Crystal; Space group; experimental value; Functional; Remark; Result
scheelite strontium tungstate; I41/a, tetragonal; -; PBE+U; the highest polar mode's; Γ-point TO mode frequency 776 1/cm
gadolinium orthoferrite (GdFeO3); -; volume 11.50 Å³/atom (diffraction); optB86b-vdW; -; volume 11 Å3/atom